{"compound": "rhombohedral CCaN2", "space_group": "R-3m", "system": "external pressure of 10 GPa", "experiment": "CCaN2 (R-3m) at ambient pressure: volume = 14.54 Å³/atom (diffraction)", "method": "PBEsol", "cell volume per atom [Å^3/atom]": 13}
{"compound": "tetragonal Al2PSb", "space_group": "P-4m2", "system": "uniaxial strain ε = +0.75% along [001]", "method": "PBEsol", "cell volume per atom [Å^3/atom]": 25}
{"compound": "hexagonal Na3Sb", "space_group": "P63/mmc", "system": "+2% biaxial strain in the (0001) plane", "experiment": "unstrained Na3Sb (P63/mmc): volume = 29.48 Å³/atom (diffraction)", "method": "r2SCAN", "cell volume per atom [Å^3/atom]": 30}
{"compound": "CuAu-ordered AlGaN2", "system": "-0.5% isotropic strain within the (001) plane", "method": "PBE", "computed bandgap energy [eV]": 2.9}
{"compound": "hexagonal SiW", "space_group": "P-6m2", "method": "PBE", "DOS near EF (about ±0.2 eV) [states/eV per atom]": 0.327, "mean Fermi velocity ⟨vF⟩ [10⁵ m/s]": 4.827, "ħω_p (directional average) [eV]": 3.784, "Drude plasma frequency for light polarized in the basal plane [eV]": 3.436, "Drude ħω_p (c-axis component) [eV]": 4.397, "product of resistivity and electron mean free path, averaged over directions [10⁻¹⁶ Ω m²]": 17.95}
{"compound": "cubic AgCu3I4", "space_group": "P-43m", "method": "PET-OMAD-S (machine-learned potential)", "E_form [eV/atom]": -0.3}
{"compound": "MgO", "experiment": "C44 = 155 GPa (periclase, single crystal, 298 K, adiabatic), Poisson's ratio = 0.18 (cubic), longitudinal speed of sound = 9.692 km/s, transverse speed of sound = 5.964 km/s (periclase, polycrystal, 307.6 K), Debye temperature = 946 K (calorimetric, low-temperature limit)", "method": "PBEsol", "elastic stiffness constant C44 [GPa]": 144.2, "VRH Poisson's ratio": 0.186, "longitudinal sound velocity vl (polycrystalline) [km s⁻¹]": 9.528, "vt (polycrystal) [km s⁻¹]": 5.915, "Debye temperature ΘD from the average sound velocity [K]": 920.9}
{"compound": "VNbCB", "space_group": "R3m", "system": "on the lattice of VNbCN", "method": "PBEsol", "product of resistivity and electron mean free path in the ab plane [10⁻¹⁶ Ω m²]": 11.04, "c-axis resistivity scaling figure of merit (ρ0λ) [10⁻¹⁶ Ω m²]": 9.843}
{"compound": "AlB2-type B2Ta", "system": "external pressure of 9 GPa", "experiment": "B2Ta (P6/mmm) at ambient pressure: volume = 8.81 Å³/atom (diffraction)", "method": "PBE", "cell volume per atom [Å^3/atom]": 9}
{"compound": "cristobalite-type BAsO4", "space_group": "I-4", "system": "at 3 GPa", "method": "PBE", "electron band mass [m₀]": 0.69}
{"compound": "SeZn", "experiment": "bulk modulus = 62.4 GPa", "method": "PET-OMAD-S (machine-learned potential)", "bulk elastic modulus [GPa]": 62}
{"compound": "BeTe", "space_group": "F-43m", "system": "at 2 GPa", "method": "PET-OMat-S (machine-learned potential)", "cell volume per atom [Å^3/atom]": 22}